Computed values

vdW-DF-C09 run on InSe, nanosheet, +1.2% biaxial strain in its plane finished: energy difference ΔE with respect to the unstrained lattice = 2.236 meV per atom, mean in-plane 2D stress (positive = tensile) = 0.822 N/m
DFT-PBEsol run on Ni3GeSi2 in Pm, #6, +1% uniaxial strain along [001] finished: mean atomic volume = 11.8 Å^3/atom
DFT-PBEsol run on MnFe3Ni12 in P4/mmm, +0.8% biaxial strain in the (001) plane finished: average DOS within approximately ±0.4 eV of the Fermi level = 0.843 states/eV per atom, spin polarization P close to the Fermi level = -39.04 %, highest spin magnetic moment among all atomic sites = 3.156 μ_B, energy difference ΔE with respect to the unstrained lattice = 1.193 meV per atom, average in-plane stress (tensile positive) = 2.227 GPa
TPSS run on AgBiO2 in C2/m, #12 finished: hole effective mass (harmonic mean over directions) = 1.647 m_0
SCAN run on WTi3O8 in C2/m finished: total magnetic moment per atom = 0.16 Bohr magnetons per atom
DFT-PBEsol run on zinc-blende ScN (remark: without LO-TO splitting) finished: highest-frequency Γ mode without LO–TO splitting = 502 cm^-1 [measured: ScN (Fm-3m): highest zone-centre phonon = 340.7 cm⁻¹ (film, spectroscopic ellipsometry)]
DFT-r2SCAN run on Ti6SiSb in P-6m2, #187, at 7.5 GPa finished: a = 5.658 Å, c-axis length = 4.558 Å, mass per unit volume = 5.744 g/cm³, mean nearest-neighbour (NN) spacing = 2.787 Å, mean bond length between the Si site and its 12 nearest neighbours = 2.806 Å
PBE0+D3(BJ)-ATM run on BaSrTi2O6 in P4mm, #99, +1.6% biaxial strain in the (001) plane finished: calculated Eg (direct) = 4.036 eV [measured: BaSrTi2O6 (alloy, Pm-3m): smallest direct gap = 3.96 eV (film, optical transmittance)]
DFT-PBE run on PtNiSi2 in Pmc21, #26, +3% biaxial strain in the (100) plane, other dimensions held finished: mean nearest-neighbour (NN) spacing = 2.375 Å, d_min(Si–first shell) = 2.349 Å, distance from silicon to the furthest atom in its first coordination sphere = 2.840 Å
PBE+U run on EuFe4Pt4Al4 in I4/mmm, #139 finished: highest spin magnetic moment among all atomic sites = 6.670 μ_B
GFN1-xTB (tight binding) run on In5GaN6 in P3m1, #156, -3% biaxial strain in the (0001) plane finished: mean atomic volume = 15.9 Å^3/atom
rev-vdW-DF2 run on hexagonal Ge2Sb2Te5, -3% biaxial strain in the (0001) plane finished: lattice strain perpendicular to the (0001) planes = 2.925 %
DFT-PBE run on berlinite AlPO4 in P3121, #152, +1.2% shear strain between [1-100] and [11-20] finished: mean nearest-neighbour (NN) spacing = 1.574 Å, d_min(P–first shell) = 1.538 Å, distance from phosphorus to the furthest atom in its first coordination sphere = 1.540 Å
DFT (LDA) run on ZrO2 in P42/nmc, -1.5% biaxial strain in the (100) plane (remark: doubtful) finished: hole effective mass (harmonic mean over directions) = 1.446 m_0
DFT-HSE06 run on GeSi5 in P2/m, on the lattice of SnSi5 finished: calculated band gap = 1.24 eV
DFT-PBE run on RuRhPtNi in Pmmm finished: mean atomic volume = 13.7 Å^3/atom